HSE06 hybrid DFT predicts that chalcopyrite magnesium silicon arsenide (I-42d) has a calculated least direct gap of 1.81 eV. In experiments on MgSiAs2 (I-42d), the band gap is 1.83 eV.

r2SCAN meta-GGA gives CdPt3O6 (Cmmm) a shear modulus of 77 GPa and a Young's modulus of 207 GPa.

r²SCAN, with independent particles gives Y6TaO12 (R-3) a film's extinction coefficient k at 365 nm of 0.01 and a film's refractive index n at 365 nm of 2.00.

r2SCAN meta-GGA gives SrInGaAs2 (P6_3mc) a formation energy of -0.77 eV/atom.

HSE06 hybrid DFT gives Tl2Pb2Cu2GeSiO8 (P21) (temperature: 300) a lattice thermal conductivity along c at 300 K by the Boltzmann equation in HSE06 of 0.28 W/(m K).

r²SCAN+U predicts that HfV3O8 (Pca2_1) (remark: the magnetic order is undecided) has a net magnetic moment of 0.25 μB/atom.

HSE06 hybrid DFT predicts that PbAl2S4 (Cccm) has a calculated band gap of 3.48 eV.

r2SCAN meta-GGA gives TiV4WSi2 (P-4m2) a calculated band gap of 0.00 eV.

r2SCAN meta-GGA predicts that GaGeP (P3m1) has a density of 4.54 g/cm³, an energy above competing phases of 29 meV/atom and a cohesive energy of 3.69 eV/atom.

Boltzmann equation in r²SCAN+U predicts that Zn2Mo3O8 (P6_3mc) has a share of the lattice thermal conductivity that is tunnelling between modes at 300 K by the Boltzmann equation in r2SCAN+U of 3.37 %, a ratio of the best direction's lattice thermal conductivity to the worst's at 300 K by the Boltzmann equation in r2SCAN+U of 1.60, a lattice thermal conductivity in its worst direction at 300 K by the Boltzmann equation in r2SCAN+U of 7.12 W/(m K), a mean width of the phonons, as a share of their frequency, at 300 K by the Boltzmann equation in r2SCAN+U of 1.29 % and a mean lattice thermal conductivity at 300 K by the Boltzmann equation in r2SCAN+U of 9.95 W/(m K).

isotropic Eliashberg theory in PBEsol gives TiNb2C3 (C2/m) a superconducting temperature by isotropic Eliashberg theory of 5.1 K.

HSE06 hybrid DFT gives Al3BC (P6_3/mmc) a formation energy of 0.16 eV/atom.

r²SCAN with the coupling to phonons predicts that Na2Mg2N (R-3m) has a Sommerfeld coefficient γ in r2SCAN of 4.14 mJ/(mol K²).

r²SCAN+U predicts that CuAu2O4 (I41/a) (remark: the magnetic order is undecided) has a largest atomic moment of 0.67 μB, a magnetisation of 0.14 T and a lead of parallel spins over the best other order of 1 meV per magnetic atom.

HSE06 hybrid DFT gives Lu2W3O12 (lutetium tungstate) (Pm) a calculated band gap of 5.96 eV.

r2SCAN meta-GGA gives SrNiAl3 (I4mm) a density of 3.83 g/cm³, an energy above competing phases of 126 meV/atom, a cohesive energy of 3.78 eV/atom and a states at Fermi level of 0.49 per eV per atom.